Computed values

[HSE06+D3(BJ)] ordered Bi₂Se₀.₅Te₂.₅, neutral tellurium monovacancy (V_Te) (site 2 of 3) in a sheet, 20-atom supercell (remark: doubtful): electron affinity = 4.29 eV
[RPBE+D3] rutile SnO₂(100), 12.1-Å-thick slab: electron affinity = 6.56 eV [lab value: SnO2 (P42/mnm): electron affinity = 4.8 eV]
[PBE] Ge2N2O (space group Cmc21), (010) surface, 5.8 Å film: electron affinity = 4.90 eV
[r²SCAN] monoclinic GaIn₃Te₂Se₂(100) (space group No. 5), 12.2-Å-thick slab (remark: doubtful: the cells may differ in a second way, such as a distortion that only some of them made, so their differences needn't come from the stated change): electron affinity = 4.45 eV
[PBE] Mg2ZnO3 (space group Immm), (001) surface, 13.6 Å film: electron affinity = 2.96 eV
[SCAN] B1 PbTe(001), 19.3-Å-thick slab: electron affinity = 3.61 eV [lab value: PbTe (Fm-3m): electron affinity = 4.7 eV]
[PBE] trigonal ordered Mg₀.₂₅Zn₀.₇₅O(11-20) (space group No. 156), 6.6-Å-thick slab: electron affinity = 4.10 eV
[PBE+D3(BJ)] InGaSSe (space group R3m), sheet, 3 layers (remark: doubtful): electron affinity = 5.33 eV
[PBEsol] SnGeTe2 (space group C2/m), (11-20) surface, 4.3 Å film: electron affinity = 3.94 eV
[PBEsol] rock-salt SrSe (space group Fm-3m), (110) surface, 13.2 Å film: electron affinity = 2.33 eV [lab value: SrSe (Fm-3m): electron affinity = 1.77 eV (temperature dependence of conductivity and thermionic emission)]
[revTPSS] orthorhombic NaSi₂N₃(110) (space group No. 36), 4.8-Å-thick slab: electron affinity = 1.26 eV
[HSE06@PBE] orthorhombic GaIn₂P₃(010) (space group No. 44), 6.1-Å-thick slab: electron affinity = 4.23 eV
[r2SCAN+rVV10] Si₃N₄, (0001) surface slab, thickness of about 7 Å, with substitution of the outermost N by Sb: electron affinity = 3.74 eV
[HSE06] rhombohedral CdMgSSe(11-20) (space group No. 160), 8.3-Å-thick slab: electron affinity = 3.58 eV
[HSE06@PBE] MoSeTe, neutral tellurium antisite on the selenium site (Te_Se) (site 1 of 2) in a sheet, 36-atom supercell (remark: doubtful): electron affinity = 4.62 eV
[r²SCAN] PbPTe₃, selenium-for-phosphorus substitution (Se_P) in a sheet, 1 out of 6: electron affinity = 4.58 eV
[PBEsol] InGa2Se3, sheet (remark: doubtful): electron affinity = 4.07 eV
[PBEsol] ZrO2 (space group Pnma), (010) surface, 6.0 Å film: electron affinity = 2.52 eV [lab value: ZrO2 (phase not stated): electron affinity = 2.4 eV]
[r²SCAN] β-ThCl₄(110), 9.0-Å-thick slab: electron affinity = 4.43 eV
[r²SCAN] Ga₆Te₃SeS₂, 2D slab (remark: doubtful): electron affinity = 3.70 eV
[HSE06@PBE] Sn3SeS5, sheet (remark: doubtful): electron affinity = 4.85 eV
[TPSS] theta-Al₂O₃(100) (space group No. 12), 17.4-Å-thick slab: electron affinity = 2.52 eV [lab value: Al2O3 (phase not stated): electron affinity = 1 eV]
[rev-vdW-DF2] Sn2AsBr (space group Pmn21), sheet, 2 layers: electron affinity = 4.87 eV
[LDA] Janus SnSSe (space group No. 156), 2D slab, 3-layer-thick film (remark: doubtful): electron affinity = 5.22 eV